Calculated properties

[r2SCAN+rVV10] EuB2S4 (I422, tetragonal): density = 3.85 g/cm³, energy above the lowest-energy combination of other phases = -20 meV atom⁻¹, atomization energy per atom = 4.99 eV atom⁻¹
[PET-OMat, quasi-harmonic to first order (on a structure that the potential relaxed and DFT didn't)] MnSiF6 (P312, trigonal): orientationally averaged coefficient of linear thermal expansion α at 300 K from a machine-learned interatomic potential = 11.4 ×10⁻⁶ K⁻¹, linear thermal expansivity α averaged over 300–1000 K with a machine-learned force field = 13.2 ×10⁻⁶ K⁻¹, average Grüneisen parameter at 300 K from a machine-learning potential = 0.72, a-axis CTE at 300 K (MLIP) = 14.9 ×10⁻⁶ K⁻¹, b-axis CTE at 300 K (ML potential) = 14.9 ×10⁻⁶ K⁻¹, linear thermal expansion coefficient α_c at 300 K calculated with a machine learning interatomic potential = 4.3 ×10⁻⁶ K⁻¹
[r2SCAN+U] NaLiFe2O4 (Imma): volume per atom = 10 Å^3/atom
[TASK] trirutile-type Li2TiF6: computed difference between the minimum direct gap and the fundamental gap with the TASK functional = 0.00 eV
[r2SCAN] Gd2Mg3Tl3 (Cmmm, orthorhombic): volume per atom = 25 Å^3/atom
[PBE] Ce4BiN2Te (P4mm, tetragonal): maximum local magnetic moment = 0.82 Bohr magnetons, saturation magnetization = 0.24 T, Fermi-level spin polarization magnitude = 87 %, ferromagnetic stabilization energy relative to the lowest competing magnetic order = 3 meV per magnetic atom
[r2SCAN+U] NiO (R-3m): volume per atom = 9 Å^3/atom [measured: NiO (Fm-3m): volume 9.11 Å³/atom (diffraction)]
[r2SCAN] Li3BaF5 (R3m): E_form = -3.5 eV atom⁻¹